Simulation summary

InAl2NP2 [I-4m2] / PBEsol / compression modulus 98 GPa
Pd4Se [P-421c], +3.6% uniaxial strain along [001], other dimensions held / LAK / density of states within about 0.2 eV of the Fermi energy 0.484 states/eV per atom
Ca4AsSe2Cl [I4/mmm] / r2SCAN (remark: without LO-TO splitting) / highest Γ-point phonon frequency 222 cm-1
ordered Rb0.5Li0.5Br [Immm], under an applied pressure of 4.5 GPa / PBEsol / static dielectric constant ε0 5.5
Pd6CuNiZn4 [I4/mmm] / PBEsol+SOC (remark: doubtful: it includes the strain energy of another functional's geometry) / ΔH_mix relative to Pd3CuZn2 (P4/mmm) and Pd3NiZn2 (P4/mmm) -1.546 meV/atom
Zr2OS [P63/mmc] / rSCAN / density of states within about 0.2 eV of the Fermi energy 0.356 states/eV per atom
L21 MnCo2Al, -0.8% (001) biaxial strain / HSE12s / density of states within about 0.2 eV of the Fermi energy 0.248 states/eV per atom / spin polarization near the Fermi level -4.75 % / highest spin magnetic moment among all atomic sites 4.255 μB
BaLaNi2Bi2 [P-3m1] / WC (remark: doubtful: it includes the strain energy of another functional's geometry) / E_form -0.56 eV/atom
Mn2AlGe [I4mm] / PBEsol / Debye temperature ΘD from the average sound velocity 538.3 K
InGaGe2O7 [Imma] / LDA / hole effective mass (harmonic mean over directions) 1.606 m0
RbGeSbBr6 [P312], +2% uniaxial strain along [0001], other dimensions held / SevenNet-l3i5 (machine-learned potential) / strain energy 0.424 meV/atom / axial stress under uniaxial loading (tensile positive) 0.159 GPa
AgIn2SbTe2 [I-4m2] / HSE06 / computed Eg^dir 0.476 eV / hole effective mass (harmonic mean over directions) 0.121 m0
Sr2ZnGa3Al4 [P-4m2] / PBEsol / compression modulus 59 GPa
MgCdInBi [Pmmm] / mBEEF / density of states within about 0.2 eV of the Fermi energy 0.391 states/eV per atom / mean carrier speed at the Fermi energy 9.879 10⁵ m/s
GdAlO3 [R-3c] / PBEsol (remark: without LO-TO splitting) / highest Γ-point phonon frequency 756 cm-1
InGa2Sb3 [Cmc21] / r2SCAN / computed band gap 0.15 eV
α-As2Te3 / SevenNet-0+D3(BJ) (machine-learned potential) / E_form -0.03 eV/atom [experiment: formation enthalpy -9 kcal/mol (298 K)]
PtNi3Al4 [Cmmm] / r2SCAN / unit cell dimension a 5.875 Å / b-axis lattice constant 11.62 Å / cell length c 2.909 Å / crystallographic density Dx 8.008 g/cm3 / nearest-neighbor distance averaged over all atoms 2.503 Å
Mg2HfO4 [Imma] / r2SCAN+D3(BJ)-ATM / computed Eg^dir 4.866 eV
La2NiP2 [I4/mmm], -1.5% (100) biaxial strain / PBEsol (remark: without LO-TO splitting) / highest Γ-point phonon frequency 443 cm-1
La2Co2NiPtAs4 [C222] / PBEsol / E_form -0.79 eV/atom
YGaAl2N4 [Pmm2], at the lattice parameters of ScGaAl2N4 / GAM / static dielectric constant ε0 10.8
BeZn2CdTe4 [P-42m] / PBEsol (remark: without LO-TO splitting) / highest Γ-point phonon frequency 418 cm-1
Pd2LiCd5 [Cmmm] / HSE06 (remark: doubtful: it relaxed to a cell whose proportions differ from the given one's by over 8%) / volume per atom 18.1 A^3/atom
ZrSn2S3Se3 [P3m1] / rVV10 / wavenumber of the lowest-lying optical phonon at the Brillouin zone centre (negative if imaginary) 20.08 cm-1
Sr2Ir2ZnCd3 [Pm] / r2SCAN+rVV10 / volume per atom 24.1 A^3/atom
Zn3Be3Se5Te [P3m1] / PET-OMAD-S (machine-learned potential) / volume per atom 20.5 A^3/atom
ZrSn2S6 [C2/m] / r2SCAN+D3(BJ) / E_form -0.98 eV/atom
CaPdSb2O6 [R3] / r2SCAN / n_avg (long-wavelength limit, mean over directions) 2.303
rock-salt ZrC / r2SCAN / unit cell dimension a 4.713 Å / crystallographic density Dx 6.550 g/cm3 / nearest-neighbor distance averaged over all atoms 2.356 Å / avg. distance from C to its 6 NNs 2.356 Å [experiment: a = 4.7 Å (298 K, diffraction), density 6.7 g/cm³ (fcc)]
Hf5Ni3 [P4/mmm] / WC (remark: doubtful: it includes the strain energy of another functional's geometry) / E_form -0.34 eV/atom
SrPb2O2Cl2 [C2/m] / CAM-B3LYP / computed Eg^dir 6.290 eV